Computed values

cadmium oxide in Fm-3m by rVV10 => volume per atom 13.7 Å^3/atom [experimental value: volume 12.94 Å³/atom (diffraction)]
FeNi2 in I4/mmm, (001) surface, 10.6 Å film by PET-OMat-S (machine-learned potential) => E_surf 2.30 J m-2
ordered Ba₀.₅Ca₀.₅TaO₃ in Fm-3m by MACE-MPA-0 (machine-learned potential) => volume per atom 13.5 Å^3/atom
(110)-oriented full-Heusler Co₂MnSi surface, thickness t = 3.9 Å by LDA => work function 4.53 eV
(100)-oriented ordered W₀.₅Mo₀.₅Si₂ surface in Cmmm, thickness t = 9.1 Å by PBE => E_surf 2.22 J m-2
CaLi₂, (10-10) slab, around 11 angstroms thick, outermost calcium swapped out for barium by BLYP => mean density of states in a window of roughly ±0.2 eV centred on E_F 0.844 states/eV per atom
(11-20)-oriented ordered Hf₀.₇₅Zr₀.₂₅N surface in R-3m, thickness t = 4.8 Å by PBEsol => work function 3.62 eV
TaMo3S8 in P-6m2, Re substituting for Mo (site 1 of 2), 1 in 9 by PBE => mean density of states in a window of roughly ±0.4 eV centred on E_F 0.293 states/eV per atom
(110)-oriented MnFeNi surface in Pmmm, thickness t = 6.0 Å by PBEsol (remark: doubtful) => magnetic moment 0.76 μB per atom
Sn3Ge3N8 in R3, O substituting for N (next to 3 Sn), 1 in 16 by SevenNet-0 (machine-learned potential) => energy of substitution -2.85 eV
(100)-oriented ScIrSi₃ surface in I4mm, thickness t = 6.1 Å by PW91 => computed band gap 0.00 eV
InGaAl2N4 in Cm by PBEsol => E_f -0.84 eV/atom
MgGeSn₂O₆ in R3 by PBE => volume per atom 12.7 Å^3/atom
ordered KTa₀.₅Nb₀.₅O₃ in Fm-3m, sodium substituting for potassium, site fraction 1/8 by r2SCAN => cell length a 7.993 Å, atomic volume change ΔΩ/Ω_0 0.029 %
TiNbCuAl₅ in P4/mmm, zirconium substituting for niobium, site fraction 1/4 by PET-OMat-S (machine-learned potential) => energy of substitution -0.15 eV
(010)-oriented Pt₂AuAg surface in C2/m, thickness t = 5.6 Å by PBEsol => work function 5.11 eV
CaBe2Ge2-type ThNi₂P₂, barium substituting for thorium, 25% Ba-doped by LDA => mean density of states in a window of roughly ±0.4 eV centred on E_F 0.411 states/eV per atom
dihafnium sulfide in P6₃/mmc, neutral sulfur vacancy defect, hafnium-rich, 24 atoms/cell by PET-MAD-S 1.6 (machine-learned potential) => formation energy E_f 1.13 eV
ordered HfS₁.₂₅Se₀.₇₅ in Cm, two-dimensional (2D) nanosheet, 1-layer by MACE-MPA-0+D3(BJ) (machine-learned potential) => cleavage energy E_cl 0.42 J m-2
B₂NP in R3m, silicon substituting for phosphorus, site fraction 1/7 by PBEsol => cell length a 2.874 Å, c lattice constant 14.60 Å, average distance from the dopant site to its 4 nearest neighbors 1.925 Å, atomic volume change ΔΩ/Ω_0 -0.052 %
BaHfZn2 in P4/mmm, (110) surface, 9.9 Å film by rev-vdW-DF2 => work function 2.76 eV
(11-20)-oriented TiMoN surface in P3m1, thickness t = 7.5 Å by r2SCAN => mean density of states in a window of roughly ±0.2 eV centred on E_F 0.577 states/eV per atom
(110)-oriented ordered chalcopyrite zinc tin phosphide surface, thickness t = 8.0 Å by PBE => conduction band minimum below the vacuum level 4.32 eV [experimental value: ZnSnP2 (chalcopyrite, I-42d): electron affinity 4.25 eV]
(001)-oriented B1 scandium nitride surface, thickness t = 6.8 Å by LAK => computed lowest direct bandgap 0.754 eV [experimental value: bulk ScN (rock-salt, Fm-3m): smallest direct gap 2.1 eV]
CoAgCu in P3m1 by PET-OMat-S (machine-learned potential) (remark: not the ground state) => G_Hill 44.41 GPa, Young's modulus (Voigt–Reuss–Hill average) 119.5 GPa, C11 213.8 GPa, C12 107.4 GPa, C13 77.91 GPa, C33 209.1 GPa
ordered Ga₀.₂Al₀.₈Sb in R3m by PBEsol => E_f -0.12 eV/atom
Mg2Si in Fm-3m, Ag substituting for Mg, 1 in 32 by PET-OMAD-S (machine-learned potential) => energy of substitution 0.53 eV
MoReS₄ in Pmmn, two-dimensional (2D) nanosheet, 1-layer by PBE => mean density of states in a window of roughly ±0.2 eV centred on E_F 0.508 states/eV per atom
ordered W₀.₅Mo₀.₅Se₂ in P-3m1 by rev-vdW-DF2 => computed maximum gap around the Fermi energy 0.829 eV, computed energy separation between the highest filled and lowest empty states 0.829 eV [experimental value: W0.5Mo0.5Se2 (monolayer, P63/mmc): optical gap 1.65 eV (monolayer, 12 K, photoluminescence)]
(10-10)-oriented wurtzite gallium phosphide surface in P6₃mc, thickness t = 6.6 Å by HSE06@PBE => computed band gap 2.20 eV [experimental value: GaP (P63mc): band gap 2.19 eV (nanostructure, film, 10 K, photoluminescence excitation)]
(11-20)-oriented silver bismuth sulfide surface in R-3m, thickness t = 8.1 Å by PBE0@PBE => ionization potential (IP) 5.68 eV
GeBi₂Te₄ in R3m, two-dimensional (2D) nanosheet, 1-layer by PBE (remark: doubtful) => conduction band minimum below the vacuum level 4.36 eV